Simulation summary

| crystal | symmetry | system | theory | remark | result | experimental value |
|---|---|---|---|---|---|---|
| tetragonal Ti2ZnGa | #123 | (001) plane strained biaxially by +2.4% | DFT (r2SCAN) | - | density of states N(E) averaged over approximately EF ± 0.2 eV 0.791 states/eV per atom; average electron speed at the Fermi level 2.647 10⁵ m/s; energy relative to the unstrained structure 5.293 meV/atom; average in-plane normal stress (+ tensile, − compressive) 2.613 GPa | - |
| trigonal CsK2Cl3 | #164 | - | AM05 | - | second-order elastic constant C33 22.38 GPa; second-order elastic constant C44 10.49 GPa; ν_VRH 0.265; polycrystalline longitudinal elastic wave velocity vl 3.144 km/s; S-wave velocity of the polycrystalline material 1.777 km/s; Debye temperature from elastic constants 179.0 K | - |
| monoclinic SnCd3S4 | #6 | - | TM | - | E_onset (α = 10 μm⁻¹) 2.046 eV; reflectivity at 589 nm 30.23 %; refractive index at a wavelength of 589 nm 3.344; optical extinction coefficient at a wavelength of 589 nm 0.548; refractive index at a wavelength of 193 nm 2.027; optical extinction coefficient at a wavelength of 193 nm 2.012 | - |
| tetragonal K2HgGeSe4 | #121 | - | DFT-LDA | - | computed energy gap 1.27 eV | - |
| trigonal HgCl2 | #164 | - | HSE06+D3 | doubtful: two programs disagree under rev-vdW-DF2 | computed energy gap 3.35 eV | HgCl2 (Pnma): band gap 4.4 eV |
| orthorhombic Ti7W5 | #65 | (001) plane strained biaxially by -1.5% | DFT (PBEsol) | - | atomic volume 15.7 Å³/atom | - |
| PbFBr | Cmcm | started as Cmcm | hybrid DFT (HSE06) | - | computed direct gap Eg,dir 3.782 eV | - |
| chalcopyrite CdSiAs2 | - | - | DFT (r2SCAN) | - | mass per unit volume 5.029 g/cc; average nearest-neighbor distance 2.437 Å; a-axis length 5.919 Å; c-axis lattice parameter 10.94 Å; average Cd-site bond length (4 nearest neighbors) 2.650 Å | density 5.12 g/cm³ (chalcopyrite, from lattice constants), a = 5.885, c = 10.881 Å (experimental value quoted from earlier work) |